Calculated properties

Ag<sub>2</sub>AsSc<sub>3</sub>Te<sub>4</sub> (R-3m, rhombohedral) | r²SCAN+rVV10 | formation energy per atom: -1.01 eV/atom
alpha-vanadium pentoxide (Pmmn, orthorhombic) | r²SCAN+D4 | formation energy per atom: -2.50 eV/atom [measured: formation enthalpy = -1551 kJ/mol (powder, 298 K, standard enthalpy quoted from the CRC Handbook)]
Na4Pb2Sb2IBr (R3m) | HSE06+D3 | formation energy per atom: -0.74 eV/atom
BeGa<sub>2</sub>O<sub>4</sub> (P2<sub>1</sub>/m, monoclinic) | r²SCAN | formation energy per atom: -2.29 eV/atom